DFT results

compound  symmetry  system  measured  functional  result
Sc5Ni15B  P4/mmm  -  -  PBE  largest spin moment on one atom 0.280 μB
Na₂EuIn₄  Cmcm  -  -  PBE+U  largest spin moment on one atom 6.760 μB
Co₉Zn₇Sb₂As₆  Fm-3m  -  -  PBE  largest spin moment on one atom 1.750 μB
Nd₂Hf₂O₇ pyrochlore  -  -  ordered moment = 0.62 μB (pyrochlore, powder, for Nd, 0.1 K, neutron diffraction)  LDA+U  largest spin moment on one atom 2.851 μB
NiTa2O6  P-1  -  NiTa2O6 (tri-rutile, P42/mnm): ordered moment = 1.93 μB (for Ni, 2 K, neutron powder diffraction)  PBEsol  largest spin moment on one atom 1.512 μB
MgFeBO₄ warwickite  -  -  -  r2SCAN  largest spin moment on one atom 4.140 μB
La₃Ni₅HfO₁₄  P321  -  -  r2SCAN  largest spin moment on one atom 1.910 μB
AgFeAlF₆  P4₂nm  -  -  PBE+U  largest spin moment on one atom 3.800 μB
EuPbTe₂  R-3m  -0.8% uniaxial deformation along [0001]  -  PBE  largest spin moment on one atom 6.637 μB; energy relative to the unstrained cell 0.316 meV/atom; uniaxial stress, positive in tension -0.297 GPa
ordered TiCl₁.₅Br₁.₅  -  two-dimensional (2D) nanosheet  -  HSE06  largest spin moment on one atom 0.906 μB
GdPtSn₃  Pm-3m  -  -  PBE+U  largest spin moment on one atom 6.960 μB
Fe5Sn2As  Pbam  -  -  PBE  largest spin moment on one atom 2.390 μB